YTaS4 (C2/c) | r²SCAN | energy of formation: -1.6 eV per atom
Fe$_{2}$PtNi (Pmmm), +0.8% (010) biaxial strain | EAM (force field) | energy relative to the unstrained cell: 0.273 meV/atom | mean in-plane stress, positive in tension: 0.441 GPa
NbGeC2 (P3m1) | WC | density of states within about 0.4 eV of the Fermi level: 0.225 states/eV per atom
CuGaO$_{2}$ (P3m1) | MACE-MPA-0 (machine-learned potential) | elastic constant C44: 8.69 GPa
BN (P-6m2), uniaxial [11-20] strain of -0.5% | rev-vdW-DF2 | calculated band gap: 4.3 eV [observed: unstrained BN (P-6m2): optical gap 6.04 eV (deep-UV cryogenic micro-photoluminescence of the exciton)]
CdZnAsI (P3m1) | revPBE+D3(BJ) (remark: doubtful: it includes the strain energy of another functional's geometry) | energy of formation: -0.3 eV per atom
Sn$_{5}$SiGe$_{6}$ (P3m1), +3% (11-20) biaxial strain | GGA-PBEsol | mean in-plane stress, positive in tension: 3.196 GPa
TaIrCo$_{2}$ (P4/mmm) | GGA-PBEsol | energy of formation: -0.4 eV per atom
Al$_{4}$P$_{2}$AsSb (Pmm2), uniaxial [001] strain of +1.5% | GGA-PBE | volume: 24 Å³ per atom
famatinite (Cu$_{3}$SbS$_{4}$) | GGA-PBEsol | volume: 19 Å³ per atom [observed: volume 19.55 Å³/atom (diffraction)]
ScBiGa$_{2}$O$_{6}$ (R3) | BLYP | hole mass (harmonic mean over directions): 3.056 m_e | shear modulus (Hill average): 45.53 GPa | Young's modulus (Hill average): 119.0 GPa | elastic constant C11: 216.1 GPa | elastic constant C12: 105.7 GPa
AuAlMo$_{2}$O$_{8}$ (P2) | PW91 (remark: doubtful: it includes the strain energy of another functional's geometry) | energy of formation: -1.8 eV per atom